Crystal & Symmetry & System & measured & Method & Remark & Result \\
\hline
RbNaCdS2 & I-4m2 & - & - & hybrid DFT (HSE06) & - & theoretical min. direct gap 2.573 eV \\
GaCu$_{2}$BS$_{4}$ & I$\bar{4}$ & - & - & PET-OMAD-S (machine-learned potential) & - & G$_{VRH}$ 45.69 GPa; isotropic Young's modulus in the Voigt–Reuss–Hill (VRH) scheme 118.8 GPa; C11 138.1 GPa; C12 79.86 GPa; C13 79.53 GPa; C33 140.5 GPa \\
zinc-blende magnesium selenide & F$\bar{4}$3m & - & - & DFT-PBEsol & - & cell volume per atom 26.2 A^3/atom \\
SnCuAuMg & F$\bar{4}$3m & - & - & BEEF-vdW & - & min. optical phonon freq. at Γ (imag. as negative) 70.95 1/cm \\
AlInSSe & Pm & - & - & vdW-DF2 & - & cell volume per atom 28.5 A^3/atom \\
Ni2AuGa & P4/mmm & - & - & OFR2 & doubtful: the average over energy may be far from the value at the Fermi level itself, and can even change the other way & DOS within ~0.2 eV of E$_{F}$ 0.501 states/eV per atom \\
In$_{2}$Cu$_{4}$TiHf & P4/mmm & - & - & SCAN & - & formation energy -0.22 eV per atom \\
Bi$_{2}$Au$_{2}$RbCs$_{3}$ & Pm & - & - & MACE-MPA-0 (machine-learned potential) & doubtful: it relaxed to a cell whose proportions differ from the given one's by over 8%; without LO-TO splitting & ω$_{max}$(Γ) 144 1/cm \\
In3GaP3As & Amm2 & - & - & PET-MAD-S 1.6 (machine-learned potential) & - & formation energy -0.39 eV per atom \\
ScAgS2 & C2 & - & - & WC & - & theoretical band-gap energy 0.89 eV \\
BiCa$_{4}$Se$_{2}$I & I4/mmm & - & - & DFT-PBEsol & doubtful & low-frequency dielectric constant 17.4 \\
TiVCN & R3m & pressure: 5 GPa & - & SevenNet-l3i5 (machine-learned potential) & - & min. optical phonon freq. at Γ (imag. as negative) 139.5 1/cm \\
CuLiNaPS$_{4}$ & I$\bar{4}$ & -0.8% equibiaxial strain in (001) & - & hybrid DFT (HSE06) & - & theoretical band-gap energy 3.27 eV \\
LiScSn2O6 & R3 & +2.4% uniaxial strain along [0001], other dimensions held & - & DFT-PBEsol & - & theoretical band-gap energy 2.46 eV \\
Sc4HfTiIr6 & C2/m & - & - & hybrid DFT (HSE06) & - & DOS within ~0.4 eV of E$_{F}$ 0.263 states/eV per atom \\
gold(III) phosphate & C2/c & - & - & SevenNet-0 (machine-learned potential) & - & cell volume per atom 15.1 A^3/atom \\
CuV$_{3}$ & Cmmm & - & - & PBEsol+DMFT & - & largest paramagnetic-state d-shell local moment at long times 0.242 Bohr magnetons; largest instantaneous d-shell magnetic moment 1.918 Bohr magnetons; quasiparticle mass enhancement 1.271 \\
Heusler ScPd2Sn & Fm-3m & - & - & DFT-PBEsol & - & formation energy -0.91 eV per atom \\
Mg$_{2}$NH & R$\bar{3}$m & - & - & TM & - & theoretical band-gap energy 2.01 eV \\
rock-salt strontium oxide & Fm$\bar{3}$m & - & smallest direct gap 5.79 eV (NaCl type, single crystal, 2 K, direct gap at X point) & N12 & - & theoretical min. direct gap 3.470 eV \\
NiPdZrSi$_{2}$ & I$\bar{4}$m2 & - & - & WC & - & DOS within ~0.2 eV of E$_{F}$ 0.597 states/eV per atom \\
B20 nickel monosilicide & - & -2% equibiaxial strain in (001) & unstrained NiSi (Pnma): volume 12.15 Å³/atom (diffraction) & DFT (r2SCAN) & - & cell volume per atom 11.0 A^3/atom \\
GaSc$_{2}$N$_{3}$ & Pmmm & - & - & DFT-PBEsol & - & formation energy -1.40 eV per atom \\
TiZr$_{3}$O & Pm$\bar{3}$m & - & - & DFT-PBEsol & - & DOS within ~0.2 eV of E$_{F}$ 0.810 states/eV per atom \\